Computed values

Re(0001)/orthorhombic perovskite-type CaTiO$_{3}$(100) stack
functional: r2SCAN+rVV10
remark: this method failed a lab check: a work of adhesion's change between two substrates
work of separation: 1.52 J/m²
min(W$_{sep}$, 2γ_metal): 1.52 J/m²
contact angle: 122 degrees

zinc-blende AlSb(100) with a cubic YSb(100) overlayer
functional: r2SCAN+rVV10
remark: this method failed a lab check: work of separation
work of separation: 1.18 J/m²

P42/mnm MoO2(100) on P63mc AlN(11-20)
functional: r2SCAN+rVV10
remark: this method failed a lab check: work of separation
work of separation: 1.97 J/m²

Mo(110)/zircon-type HfSiO$_{4}$(100) stack
functional: r2SCAN+rVV10
remark: this method failed a lab check: a work of adhesion's change between two substrates
work of separation: 1.26 J/m²
min(W$_{sep}$, 2γ_metal): 1.26 J/m²
contact angle: 129 degrees

trigonal HfS$_{2}$(0001) with a hexagonal GaN(0001)A overlayer
functional: r2SCAN+rVV10
work of separation: 1.10 J/m²
shortest interatomic distance across the interface: 1.68 Å
interface dipole: -0.601 eV

rhombohedral Bi$_{2}$Se$_{3}$(0001) with a cubic BaF$_{2}$(111) overlayer
functional: r2SCAN+rVV10
work of separation: 0.315 J/m²
shortest interatomic distance across the interface: 3.33 Å
interface dipole: -0.0702 eV

cubic C(110) with an orthorhombic PtGe$_{2}$(101) overlayer, fit 2
functional: r2SCAN+rVV10
shortest interatomic distance across the interface: 1.98 Å

cubic NaCl(100)/monoclinic Al$_{2}$O$_{3}$(100)
functional: r2SCAN+rVV10 with HSE06 band edges
VBO (NaCl relative to Al$_{2}$O$_{3}$): 0.0338 eV
CBO (NaCl relative to Al$_{2}$O$_{3}$): 0.0811 eV

tetragonal MgF$_{2}$(100)/orthorhombic YFeO$_{3}$(001)
functional: r2SCAN+rVV10 with HSE06 band edges
VBO (MgF$_{2}$ relative to YFeO$_{3}$): -3.44 eV
CBO (MgF$_{2}$ relative to YFeO$_{3}$): 2.56 eV

fcc Ag(110)/cubic CaO(100) contact, fit 2
functional: r2SCAN+rVV10 with HSE06 band edges
remark: this method failed a lab check: a barrier's change between two metals on one substrate
electron injection barrier: 2.89 eV
hole injection barrier: 2.42 eV

ZnS(110) with a Sc$_{3}$Si$_{5}$ overlayer
functional: r2SCAN with HSE06 band edges
remark: this method failed a lab check: a barrier's change between two contacts on one III–V crystal; this method failed a lab check: a barrier's change between two nitrides or other such compounds on Si or Ge
electron injection barrier: 0.883 eV
hole injection barrier: 2.48 eV

Co$_{3}$Ni$_{5}$ (P2/m)
functional: r2SCAN meta-GGA
V/N: 10.6 A^3/atom

Al$_{26}$Ti$_{6}$O$_{43}$ (R-3)
functional: r2SCAN meta-GGA
misfit strain for the best simple symmetry-preserving match to SrTiO$_{3}$(111): 0.0 %

(201) Sr$_{2}$BeSi$_{2}$O$_{7}$ surface (P-42$_{1}$m), against: Si
functional: DD-RSH-CAM, as a correction to r2SCAN
remark: about 1.1 eV less on a face of like energy
ionization energy (IE) calculated with the DD-RSH-CAM hybrid functional: 9.49 eV
depth of the DD-RSH-CAM conduction band minimum below the vacuum level: 0.39 eV

L12 Ti$_{3}$Al
functional: DFT (PBEsol)
bulk modulus B: 120 GPa
experiment: Ti3Al (P63/mmc): bulk modulus 113 GPa

tetragonal LaOCl(001)/rhombohedral KErS$_{2}$(10-14)
functional: r2SCAN+rVV10 with HSE06 band edges
remark: 4f levels left out
VBO (LaOCl relative to KErS$_{2}$): -1.88 eV
CBO (LaOCl relative to KErS$_{2}$): 0.519 eV

bcc W(100)/cubic NaF(100) contact
functional: r2SCAN+rVV10 with HSE06 band edges
remark: this method failed a lab check: a barrier's change between two metals on one substrate
electron injection barrier: 1.40 eV
hole injection barrier: 7.44 eV

SiO$_{2}$(100) (P4$_{1}$2$_{1}$2)/tetragonal RbN$_{3}$(112)
functional: r2SCAN+rVV10 with HSE06 band edges
VBO (SiO$_{2}$ relative to RbN$_{3}$): -2.11 eV
CBO (SiO$_{2}$ relative to RbN$_{3}$): -0.111 eV

Fm-3m KCl(100) on P-3m1 SnS2(0001)
functional: r2SCAN+rVV10 with HSE06 band edges
VBO (KCl relative to SnS$_{2}$): 0.0874 eV
CBO (KCl relative to SnS$_{2}$): 4.40 eV

CrB-type ScSi (Cmcm), partner: GaN(10-10), face: (1 1 1)
functional: r2SCAN+rVV10 with HSE06's edges
Φ$_{Bn}$ at the GaN(10−10) interface (r2SCAN+rVV10, HSE06 band edges): 1.03 eV
r2SCAN+rVV10 p-type SBH with GaN(10−10) using band edges from HSE06: 2.22 eV

Fm-3m CaSe(100) on I41/amd Mg2NF(001)
functional: r2SCAN+rVV10 with HSE06 band edges
VBO (CaSe relative to Mg$_{2}$NF): 0.448 eV
CBO (CaSe relative to Mg$_{2}$NF): -0.379 eV

1L-Sb$_{2}$Te$_{3}$ contacted by 1T-TaSe$_{2}$
functional: r2SCAN+rVV10 with HSE06 band edges
remark: this method failed a lab check: a barrier's change between two contacts, against spectra
electron injection barrier: 0.417 eV
hole injection barrier: 0.317 eV

tetragonal V$_{3}$B$_{2}$(110)/cubic In$_{2}$O$_{3}$(110) contact
functional: r2SCAN+rVV10 with HSE06 band edges
remark: this method failed a lab check: a barrier's change between two metals on one substrate
electron injection barrier: -0.544 eV
hole injection barrier: 3.15 eV

cubic BaSnO$_{3}$(110) with a monoclinic Lu$_{2}$WO$_{6}$(001) overlayer
functional: r2SCAN+rVV10
work of separation: 2.15 J/m²
shortest interatomic distance across the interface: 1.89 Å
interface dipole: 0.272 eV

α-Ti$_{2}$Se(100)/cubic LiCl(100) contact
functional: r2SCAN+rVV10 with HSE06 band edges
remark: this method failed a lab check: a barrier's change between two metals on one substrate
electron injection barrier: 2.98 eV
hole injection barrier: 4.92 eV

P63/mmc Ti(0001) on P63/mmc MoSe2(0001), fit 2
functional: r2SCAN+rVV10
remark: this method failed a lab check: work of separation
work of separation: 1.69 J/m²

orthorhombic YCuS$_{2}$(001) with a hexagonal PbI$_{2}$(0001) [4H polytype] overlayer
functional: r2SCAN+rVV10
work of separation: 0.178 J/m²
shortest interatomic distance across the interface: 2.85 Å
interface dipole: -0.419 eV

tetragonal SnO$_{2}$(100) with a hexagonal Ru(0001) overlayer, fit 2
functional: r2SCAN+rVV10
remark: this method failed a lab check: work of separation
work of separation: 2.17 J/m²

TeO3 (R32)
functional: r2SCAN+rVV10
hole effective mass in the heaviest direction: 9.11 m_0
separation ΔE between the top valence band and the next lower band at the hole band edge: 0.00 eV
closest approach in energy of the top valence band to the next lower band around the VBM: 0.00 eV
magnitude of the exchange splitting of the valence band edge: 0.00 eV

Pnma NiSi(001) on R-3m CdCl2(0001)
functional: r2SCAN+rVV10 with HSE06 band edges
remark: this method failed a lab check: a barrier's change between two metals on one substrate
electron injection barrier: 0.602 eV
hole injection barrier: 4.26 eV

Ge$_{1-x}$Sn$_{x}$ (x = 0.0625)/Si$_{0.125}$Ge$_{0.78125}$Sn$_{0.09375}$ interface, (001) orientation, at the in-plane lattice constant of Si$_{0.25}$Ge$_{0.75}$
functional: HSE06 + spin-orbit coupling
CBO (Si$_{0.125}$Ge$_{0.78125}$Sn$_{0.09375}$ relative to Ge$_{0.9375}$Sn$_{0.0625}$): 0.0480 eV
VBO (Ge$_{0.9375}$Sn$_{0.0625}$ relative to Si$_{0.125}$Ge$_{0.78125}$Sn$_{0.09375}$): 0.0433 eV
calculated bandgap of Ge$_{0.9375}$Sn$_{0.0625}$: 0.521 eV
calculated bandgap of Si$_{0.125}$Ge$_{0.78125}$Sn$_{0.09375}$: 0.612 eV

BeTe(001) with a Ca overlayer
functional: r2SCAN with HSE06 band edges
remark: this method failed a lab check: a barrier's change between two contacts on one III–V crystal; this method failed a lab check: a barrier's change between two nitrides or other such compounds on Si or Ge
electron injection barrier: 0.865 eV
hole injection barrier: 1.54 eV